Computed values

Q: What does CHGNet 0.3.0 (machine-learned potential) give for rhombohedral CaFeF$_6$ (R$\bar{3}$)?
A: The lowest optical phonon frequency at Γ (imaginary shown as negative) is 71.02 1/cm.

Q: What does PET-OMat-S (machine-learned potential) give for hexagonal TaRhRu (P6$_3$/mmc)?
A: The average volume per atom is 15.4 A^3/atom.

Q: What does DFT (r2SCAN) give for orthorhombic LaLu$_3$Te$_4$F$_4$ (Imm2) (remark: doubtful)?
A: The mean clamped-ion dielectric constant is 7.651 and the n$_{avg}$ (long-wavelength limit, mean over directions) is 2.766.

Q: What does r2SCAN+D3(BJ) give for TiNbSe4 (P-3m1)?
A: The D$_{calc}$ is 5.790 g/cm3, the mean distance to the closest neighbouring atom is 2.571 Å, the length of lattice vector a is 3.510 Å, the c-axis lattice parameter is 12.28 Å and the mean distance between the niobium site and the 6 closest atoms is 2.602 Å.

Task: estimate the MACE-MPA-0 (machine-learned potential) result for tetragonal AuPt$_2$Zn (I$\bar{4}$m2) (remark: without LO-TO splitting).
Answer: ω$_{max}$(Γ) 155 1/cm

Task: estimate the HISS+SOC result for monoclinic BaSrH$_3$Br (C2/m).
Answer: calculated lowest direct band-gap energy E$_{dir}$ 3.448 eV

Task: estimate the hybrid DFT (HSE06) result for orthorhombic NbW$_3$Si$_8$ (Pmmm).
Answer: θ$_D$ from elastic constants 629.7 K

Q: What does TPSS give for tetragonal SrSi$_2$?
A: The electronic density of states near the Fermi level (within about 0.2 eV) is 0.299 states/eV per atom.

Task: estimate the WC result for orthorhombic Al$_2$NP (Pmc2$_1$) (-4.5% [010] uniaxial strain, lateral dimensions fixed).
Answer: calculated lowest direct band-gap energy E$_{dir}$ 0.879 eV

Q: What does DFT (PBEsol) give for zircon LuVO$_4$ (uniaxial [110] strain of +1%)?
A: The average volume per atom is 12.7 A^3/atom.
When unstrained LuVO4 (I41/amd) is measured, the volume is 12.80 Å³/atom (298 K, diffraction).

Task: estimate the mBEEF result for trigonal Ca$_3$Fe$_2$PbO$_9$ (P$\bar{3}$m1) (cell parameters taken from Ba$_3$Fe$_2$PbO$_9$).
Answer: electronic density of states near the Fermi level (within about 0.4 eV) 0.136 states/eV per atom, spin polarization P close to the Fermi level 51.97 % and largest single-site spin moment (m$_{max}$) 3.466 Bohr magnetons

Task: estimate the hybrid DFT (HSE06) result for Ag8Al (I4/mmm) (+3% biaxial strain in the (110) plane, other dimensions held).
Answer: electronic density of states near the Fermi level (within about 0.2 eV) 0.248 states/eV per atom, energy difference ΔE with respect to the unstrained lattice 17.48 meV per atom and average in-plane stress (σ$_{xx}$ + σ$_{yy}$)/2 (tensile > 0) 4.901 GPa

Q: What does MACE-MPA-0 (machine-learned potential) give for rhombohedral Sc$_2$PbSnO$_6$ (R3)?
A: The enthalpy of formation is -2.56 eV/atom.

Task: estimate the AM05 result for orthorhombic AgInC$_4$P$_2$N$_2$ (Cmm2).
Answer: directionally averaged hole effective mass (harmonic mean) 2.117 m0

Task: estimate the DFT (PBEsol) result for trigonal ZrWNb$_2$N$_4$ (P3m1).
Answer: C$_{33}$ 564.3 GPa, C$_{44}$ 165.0 GPa, Poisson's ratio ν$_H$ in the Hill approximation 0.276, polycrystalline longitudinal sound velocity 7.428 km s⁻¹, polycrystalline shear wave velocity 4.132 km s⁻¹ and θ$_D$ from elastic constants 623.7 K

Q: What does r2SCAN+rVV10 give for MgCd4Se2Te3 (R3m) (at 6 GPa)?
A: The calculated lowest direct band-gap energy E$_{dir}$ is 0.936 eV.

Task: estimate the vdW-DF3-opt2 result for hexagonal YNi$_3$Cu$_2$ (P6/mmm) (+1.5% biaxial strain parallel to (0001)).
Answer: average volume per atom 13.9 A^3/atom

Q: What does hybrid DFT (HSE06) give for orthorhombic NbTiAl (Imma)?
A: The electronic density of states near the Fermi level (within about 0.2 eV) is 0.700 states/eV per atom.

Q: What does vdW-DF2 give for stannite Ag$_2$CdSnSe$_4$?
A: The enthalpy of formation is -0.35 eV/atom.
In the lab, Ag2CdSnSe4 (orthorhombic, Cmc21) shows a formation enthalpy of -300.8 kJ/mol (298 K, EMF).

Q: What does r2SCAN+rVV10 give for orthorhombic BeMn$_2$O$_3$ (Imm2) (remark: not the ground state)?
A: The average volume per atom is 10.8 A^3/atom.

Q: What does hybrid DFT (HSE06) give for rhombohedral Sc$_2$SiTe (R$\bar{3}$m) (+1% biaxial strain parallel to (10$\bar{1}$0))?
A: The calculated band-gap energy is 0.00 eV.

Q: What does DFT (r2SCAN) give for monoclinic Sr$_2$SnSiGe (Pm)?
A: The length of lattice vector a is 3.963 Å, the cell length b is 4.678 Å, the c-axis lattice parameter is 7.728 Å, the D$_{calc}$ is 4.729 g/cm3, the mean distance to the closest neighbouring atom is 2.848 Å and the cell angle beta (conventional cell) is 104.7 deg.

Task: estimate the mBEEF result for trigonal MgCd$_7$SSe$_7$ (P3m1).
Answer: directionally averaged hole effective mass (harmonic mean) 0.414 m0

Task: estimate the DFT (LDA) result for monoclinic GaB$_3$P$_4$ (Cm).
Answer: bulk modulus K 143 GPa